Q: What does PBE give for intermetallic TaCu [R-3m, no. 166]?
A: The a is 2.797 Å and the length of lattice vector c is 13.83 Å.

Q: What does PBE+D3(BJ) give for a sheet of ZrNBr [Pmmn] (2 layers)?
A: The valence band maximum below the vacuum level is 6.39 eV.

Experiment gives SnS2 (P-3m1) a formation enthalpy of -153.6 kJ/mol (298 K).
Q: What does PBE give for tin sulfide (SnS2) [Fd-3m, no. 227] (remark: doubtful: it includes the strain energy of another functional's geometry)?
A: The enthalpy of formation is -0.38 eV per atom.

Q: What does PBE give for a sheet of HfSe2 (under -0.8% of biaxial strain in its plane)?
A: The valence band maximum below the vacuum level is 5.34 eV.

Task: estimate the PBE result for a neutral N vacancy in HfZrN2 [P-6m2] (36-atom cell).
Answer: N(E) within ~0.4 eV of E_F 0.288 states/eV per atom

In experiments on bulk MoTe2 (P63/mmc), the smallest direct gap is 1.03 eV (room-temperature photoluminescence).
Q: What does rVV10 give for a 2D slab of 3R-MoTe2 [R3m, no. 160] (3L)?
A: The calculated minimum direct band gap is 0.899 eV.

Q: What does PBEsol give for the (10-10) surface plane of intermetallic CoAu3Cu2Sn6 [P-3m1, no. 164] (t_film = 3.6 Å)?
A: The electron work function is 4.48 eV.

Task: estimate the PBEsol result for Ta2NbN3 [P-6].
Answer: calculated VBM–CBM gap 0.00 eV

Q: What does WC give for a neutral S vacancy in 2H-LiNbS2 [P63/mmc] (32-atom cell, from the pure elements) (remark: doubtful: it includes the strain energy of another functional's geometry)?
A: The formation energy E_f is 4.19 eV.

Q: What does revTPSS give for an O substitutional on F (site 5 of 5) in sodium cobalt zirconium fluoride (NaCoZr2F11) [C2/m, no. 12] (9.09% O-doped)?
A: The total magnetization of the cell is 4 μB and the max. atomic spin moment m_s is 3.103 μB.

As measured, the (110) surface of TiO2 (P42/mnm) has an ionisation energy of 8.2 eV ((110) face).
Task: estimate the PBEsol result for the (110) surface plane of rutile TiO2 (t_film = 13.0 Å).
Answer: valence band maximum below the vacuum level 7.42 eV

Task: estimate the r2SCAN+rVV10 result for neutral antisite S on the Se sublattice (next to 3 Ti) in TiMoS2Se2 [P3m1, no. 156] (24-atom supercell, elemental reference states).
Answer: formation energy E_f -0.45 eV

Q: What does PBE give for the (010) surface plane of YInB2N4 [Cm, no. 8] (t_film = 7.2 Å)?
A: The valence band maximum below the vacuum level is 4.28 eV.

Q: What does PBEsol give for a Ge substitutional on Al in a sheet of aluminum chloride (AlCl3) (25% Ge-doped)?
A: The E_vac − E_CBM is 6.12 eV.

Task: estimate the optB88-vdW result for Ga substituting for Tl in TlPb [R-3m] (6.25% Ga).
Answer: N(E) within ~0.4 eV of E_F 0.433 states/eV per atom

Task: estimate the HSE06 result for a 2D slab of PdPtBr2Cl2.
Answer: valence band maximum below the vacuum level 7.13 eV

When SrCu4As2 (R-3m) is measured, a = 4.203, c = 23.452 Å (diffraction).
Q: What does r2SCAN give for strontium copper arsenide (SrCu4As2) [R-3m, no. 166]?
A: The a is 4.159 Å and the length of lattice vector c is 23.60 Å.

Task: estimate the HSE06@PBE result for the (110) surface plane of LaSO [Cmce, no. 64] (t_film = 8.0 Å).
Answer: calculated minimum direct band gap 3.074 eV

Task: estimate the PBEsol result for gallium aluminum phosphide (GaAlP2) [Cm, no. 8].
Answer: a 12.79 Å, lattice constant b 3.858 Å, length of lattice vector c 6.679 Å and cell angle beta (conventional cell) 100.1 °

Q: What does LDA give for scandium cadmium indium oxide (ScCdInO4) [R3m, no. 160]?
A: The directionally averaged hole effective mass (harmonic mean) is 2.141 mₑ.

Task: estimate the PBEsol result for a (001)-oriented film of intermetallic Mg2Zn (~14 Å thick, outermost Mg replaced by In) (remark: doubtful).
Answer: N(E) within ~0.2 eV of E_F 0.386 states/eV per atom

Q: What does rVV10 give for Sn2GeSi3C6 [P-62m, no. 189]?
A: The calculated VBM–CBM gap is 0.89 eV.

As measured, Ag (Fm-3m) has a mean surface energy of 1.086 J/m².
Task: estimate the PET-MAD-S 1.6 (machine-learned potential) result for the (0001) surface plane of hcp Ag [P63/mmc, no. 194] (t_film = 9.6 Å).
Answer: surface energy 0.90 J/m2

Q: What does revPBE give for the (110) surface plane of bismuth tantalum oxide (BiTaO4) [I41/amd, no. 141] (t_film = 10.6 Å) (remark: doubtful: it includes the strain energy of another functional's geometry)?
A: The surface energy is 0.48 J/m2.

Q: What does r2SCAN+D3(BJ)-ATM give for the (100) surface plane of barium zirconium oxide (BaZrO3) [I4/mcm, no. 140] (t_film = 11.9 Å)?
A: The valence band maximum below the vacuum level is 6.18 eV.

Q: What does PBEsol give for a Zn substitutional on Mn in half-Heusler MnPtSn [F-43m, no. 216] (1/8 substitution)?
A: The a is 6.129 Å, the mean dopant–neighbour distance over the 4 closest atoms is 2.651 Å and the ΔV/V (per-atom volumes) is 0.402 %.

Task: estimate the r2SCAN result for HfTiNi2Sn2 [Pmn21].
Answer: incompressibility 137 GPa

Q: What does PBE give for the neutral Ru vacancy (site 4 of 5) in intermetallic TiTaNb3Ru5 [Pm, no. 6] (30-site supercell) (remark: doubtful: the average over energy may be far from the value at the Fermi level itself, and can even change the other way)?
A: The N(E) within ~0.4 eV of E_F is 0.648 states/eV per atom.

Task: estimate the PBE+D3(BJ) result for a 2D slab of MoSSe [P3m1, no. 156] (1-layer-thick film).
Answer: cleavage energy E_cl 0.55 J/m2

Experiment gives Ag2GeS3 (Cmc21) a band gap of 2.04 eV (powder, UV-vis diffuse reflectance).
Q: What does mBJ give for Ag2GeS3 [Cm]?
A: The calculated largest E_g near the Fermi energy is 1.309 eV and the calculated energy of the lowest unoccupied state relative to the highest occupied state is 1.309 eV.

Q: What does MACE-MPA-0+D3(BJ) (machine-learned potential) give for a 2D slab of niobium tungsten rhenium sulfide (NbWReS6) [Cm, no. 8] (1-layer-thick film)?
A: The cleavage energy E_cl is 0.61 J/m2.

Experimentally, ZnGeP2 (I-42d) has a smallest direct gap of 2.39 eV (300 K, reflectance spectra).
Task: estimate the HSE06 result for chalcopyrite-type ZnGeP2.
Answer: calculated minimum direct band gap 2.122 eV